Computed values

NiCe in Cmcm, uniaxially strained by +1% along [010]; PBEsol; density of states within about 0.2 eV of the Fermi energy: 2.180 states/eV per atom; mean Fermi velocity ⟨vF⟩: 1.641 10⁵ m/s; strain energy: 0.134 meV per atom; longitudinal stress in uniaxial tension (+) or compression (−): 0.309 GPa
Ni12WMg3 in P4/mmm; EAM (force field) (remark: doubtful: it relaxed to a cell whose proportions differ from the given one's by over 8%); elastic stiffness constant C11: 107.9 GPa; elastic stiffness constant C12: 110.7 GPa; elastic stiffness constant C13: 74.14 GPa; elastic stiffness constant C33: 64.03 GPa; elastic stiffness constant C44: 41.52 GPa
InGa3BP5 in R3m; r²SCAN; electron effective mass m*: 0.20 m0
Ba4As2S in Fd-3m, at the lattice parameters of Ba4P2S; PET-OMAD-S (machine-learned potential); isotropic shear modulus μ (Hill approximation): 12.10 GPa; E_Hill: 32.41 GPa; elastic stiffness constant C11: 51.07 GPa; elastic stiffness constant C12: 24.74 GPa; elastic stiffness constant C44: 11.45 GPa; polycrystalline Poisson's ratio ν (Hill average): 0.339
CuNa4Cl5 in R3m; vdW-DF-C09; hole conductivity effective mass (directional harmonic mean): 2.073 m0
La2SrTe2F4 in I4/mmm; PET-OMat-S (machine-learned potential); V/N: 21 Å³/atom
SnAgPd2 in P4/mmm; r²SCAN; ΔHf: -0.3 eV/atom
MnMg2N3 in P-1, uniaxially strained by -3% along [001]; PBEsol; maximum site-projected spin moment: 0.934 Bohr magnetons; strain energy: 3.383 meV per atom; longitudinal stress in uniaxial tension (+) or compression (−): -3.400 GPa
Al4RhCoIr in Amm2, +2% (001) biaxial strain, out-of-plane dimension fixed; PET-OMat-S (machine-learned potential); strain energy: 12.68 meV per atom; average in-plane stress (tensile positive): 6.674 GPa
InHg2Y2 in P4/mbm, (100) biaxial strain, ε = -4.5%; PET-MAD-S 1.6 (machine-learned potential); V/N: 25 Å³/atom
SnSbF5 in P1; OFR2 (remark: doubtful: it includes the strain energy of another functional's geometry); ΔHf: -2.2 eV/atom
AlSrB2O6 in R-3, at 6 GPa; PBEsol; density of states within about 0.2 eV of the Fermi energy: 0.910 states/eV per atom
WHf2 in C2/m; HSE12s; density of states within about 0.2 eV of the Fermi energy: 0.657 states/eV per atom
LaSe2 in P4/nmm; AM05; V/N: 25 Å³/atom
TaIr3 in I4/mmm; MACE-MPA-0 (machine-learned potential); V/N: 15 Å³/atom; vs experiment: TaIr3 (Pm-3m): volume = 14.67 Å³/atom (diffraction)
V4N in Pm-3m, (110) biaxial strain, ε = -0.5%; MVS; density of states within about 0.2 eV of the Fermi energy: 1.150 states/eV per atom
Mo2TiHfO10 in P-1, uniaxially strained by +1.6% along [001]; HSE06; calculated bandgap: 3.8 eV
CrSn2Te6 in C2/m; vdW-DF; density of states within about 0.2 eV of the Fermi energy: 0.596 states/eV per atom; spin polarization near the Fermi level: 3.73 %; maximum site-projected spin moment: 2.966 Bohr magnetons
NbZrGe in P4/nmm; HSE06 (remark: doubtful: it includes the strain energy of another functional's geometry); ΔHf: -0.8 eV/atom
PtZnPb2O6 in R3; PET-OMat-S (machine-learned potential); V/N: 13 Å³/atom
InRh2YGe in P4/nmm; PBEsol; density of states within about 0.2 eV of the Fermi energy: 0.558 states/eV per atom
WTiS4 in Cm; vdW-DF-cx; V/N: 18 Å³/atom
AlGa2B2As5 in R3m, ordered, space group R3m, 30% unlike pairs; SevenNet-0 (machine-learned potential); vt (polycrystal): 2.575 km s⁻¹; θD from the mean sound velocity: 320.0 K
ZrPbO3 in Amm2, [100], [010] shear strain component = +1.5%; EV93; electron effective mass m*: 0.39 m0